First-principles data

[r2SCAN meta-GGA] tetragonal Mn5CoGa2 (P-4m2): atomic volume = 13.6 Å^3/atom
[r²SCAN+U] cubic Mn5CCl6 (F-43m): atomic volume = 25.7 Å^3/atom
[r²SCAN+rVV10] orthorhombic PbBiTe2Br (Pnma): atomic volume = 35.4 Å^3/atom
[r2SCAN meta-GGA] rhombohedral MgAl2P2 (R-3m): atomic volume = 19.5 Å^3/atom
[r2SCAN meta-GGA] Si7O5(BO3)6 (P1): atomic volume = 16.4 Å^3/atom
[r2SCAN meta-GGA] rhombohedral ScCu4Be (R3m): atomic volume = 12.5 Å^3/atom
[r2SCAN meta-GGA] hexagonal Th2CdAl3 (P6/mmm): atomic volume = 24.1 Å^3/atom
[r2SCAN meta-GGA] monoclinic SrRuSiO5 (C2/c): atomic volume = 12.3 Å^3/atom
[r²SCAN+D4] cubic GeCl2F2 (P-43m): atomic volume = 26.4 Å^3/atom
[r2SCAN meta-GGA] orthorhombic LuPb2 (Immm): atomic volume = 28.1 Å^3/atom; vs experiment: LuPb2 (I4/mmm): volume 30.03 Å³/atom (diffraction)
[r2SCAN meta-GGA] monoclinic Ba4Cr3Ni5As8 (C2): atomic volume = 20.8 Å^3/atom
[HSE06 hybrid DFT] monoclinic Li4Cr3MoO8 (C2): atomic volume = 8.9 Å^3/atom
[PBE0] monoclinic KSc(SO4)2 (Cm): atomic volume = 14.5 Å^3/atom
[r2SCAN meta-GGA] monoclinic BaBeSi2O6 (P2_1/c): atomic volume = 13.5 Å^3/atom
[DFT (PBE)] BaCdS2 (Pnma): atomic volume = 27.8 Å^3/atom; vs experiment: volume 26.38 Å³/atom (diffraction)
[rev-vdW-DF2] cubic AsBrCl4 (P-43m): atomic volume = 34.2 Å^3/atom
[r²SCAN+rVV10] LaI2 (R-3m): atomic volume = 40.1 Å^3/atom; vs experiment: LaI2 (I4/mmm): volume 35.81 Å³/atom (diffraction)
[r²SCAN+rVV10] rhombohedral KErTe2 (R-3m): atomic volume = 34.5 Å^3/atom; vs experiment: volume 34.06 Å³/atom (diffraction)
[r2SCAN meta-GGA] Na4SrP2 (R-3m): atomic volume = 23.8 Å^3/atom
[r2SCAN meta-GGA] orthorhombic CsAgCl2 (Pmmm): atomic volume = 31.1 Å^3/atom; vs experiment: CsAgCl2 (Cmcm): volume 29.84 Å³/atom (diffraction)
[r²SCAN+U] double perovskite Gd2NiRuO6: atomic volume = 11.6 Å^3/atom
[r2SCAN meta-GGA] monoclinic NaMoF4 (P2_1/c): atomic volume = 14.0 Å^3/atom
[r²SCAN+rVV10] tetragonal UOCl4 (I4/m): atomic volume = 26.3 Å^3/atom
[r²SCANh] monoclinic VF4 (vanadium tetrafluoride) (P2_1/c): atomic volume = 12.8 Å^3/atom; vs experiment: volume 12.83 Å³/atom (diffraction)